First-principles data

We ran DFT-r2SCAN on triclinic Cd3 O9 Ru2 (space group P-1) and found that its G-modulus is 24 GPa and its Young's modulus is 65 GPa.
When orthorhombic Rh5 Sc1 (space group Cmmm) is calculated with r2SCAN+rVV10, the G-modulus is 118 GPa and the Young's modulus is 302 GPa.
When GaGe2Sb (space group I-42d) is calculated with DFT-r2SCAN, the G-modulus is 40 GPa and the Young's modulus is 97 GPa.
We ran DFT-r2SCAN on Sc2CoAl4Si2 (space group I4/mmm) and found that its G-modulus is 74 GPa and its Young's modulus is 180 GPa.
We ran DFT-r2SCAN on cubic calcium sulfide (space group F-43m) and found that its G-modulus is 8 GPa and its Young's modulus is 21 GPa.
We ran r2SCAN+rVV10 on rhombohedral Al1 P1 Se1 Zn1 (space group R3m) and found that its G-modulus is 41 GPa and its Young's modulus is 104 GPa.
When trigonal O6 Sb1 Ti1 Tl1 (space group P312) is calculated with r2SCAN+U+rVV10, the G-modulus is 60 GPa and the Young's modulus is 161 GPa.
When cubic Ag1 Te2 (space group Pa-3) is calculated with DFT-r2SCAN, the G-modulus is 16 GPa and the Young's modulus is 42 GPa.
When As2Te2S (space group P21/c) is calculated with r2SCAN+rVV10, the G-modulus is 15 GPa and the Young's modulus is 36 GPa.
We ran DFT-r2SCAN on monoclinic Ba1 Mg2 O7 Si2 (space group C2/c) and found that its G-modulus is 43 GPa and its Young's modulus is 106 GPa.
We ran DFT-r2SCAN on Au8GeS6 (space group Pna21) and found that its G-modulus is 10 GPa and its Young's modulus is 28 GPa.
We ran r2SCAN+U on tetragonal lead nickel vanadate (space group I4_1cd) and found that its G-modulus is 53 GPa and its Young's modulus is 134 GPa.
When monoclinic S1 Se1 Tl1 (space group C2) is calculated with r2SCAN+rVV10, the G-modulus is 10 GPa and the Young's modulus is 27 GPa.
When LSO (LSO) is calculated with DFT-r2SCAN, the G-modulus is 68 GPa and the Young's modulus is 169 GPa. When it is measured, the shear modulus is 71 GPa (polycrystal, 295 K, impulse excitation) and the Young's modulus is 176 GPa (polycrystal, 295 K, impulse excitation).
When Nd4B4O11F2 (space group C2/c) is calculated with r2SCAN+rVV10, the G-modulus is 76 GPa and the Young's modulus is 197 GPa.
When PrGa3(BO3)4 (space group R32) is calculated with DFT-r2SCAN, the G-modulus is 64 GPa and the Young's modulus is 173 GPa.
When trigonal In2 Se5 Y2 (space group P-3m1) is calculated with r2SCAN+rVV10, the G-modulus is 17 GPa and the Young's modulus is 43 GPa.
We ran DFT-PBEsol on monoclinic C3 Si1 V6 (space group P2_1/m) and found that its G-modulus is 123 GPa and its Young's modulus is 316 GPa.
When orthorhombic Ir1 Ta1 (space group Pmma) is calculated with DFT-r2SCAN, the G-modulus is 95 GPa and the Young's modulus is 256 GPa.
When Th2PbC (space group P63/mmc) is calculated with DFT-r2SCAN, the G-modulus is 35 GPa and the Young's modulus is 93 GPa.
When orthorhombic Fe2 Ga2 O9 Sb2 (space group Pbam) is calculated with r2SCAN+U, the G-modulus is 55 GPa and the Young's modulus is 139 GPa.
When Ta2N (space group P-31m) is calculated with r2SCAN+rVV10, the G-modulus is 165 GPa and the Young's modulus is 421 GPa. As measured, Ta2N (P63/mmc) has a Young's modulus of 400 GPa (film, vacuum annealed at 600 C, on sapphire, nanoindentation).
We ran DFT-r2SCAN on Ta3GaC2 (space group P63/mmc) and found that its G-modulus is 160 GPa and its Young's modulus is 394 GPa.
When CuAu-type LiBi is calculated with r2SCAN+rVV10, the G-modulus is 11 GPa and the Young's modulus is 31 GPa.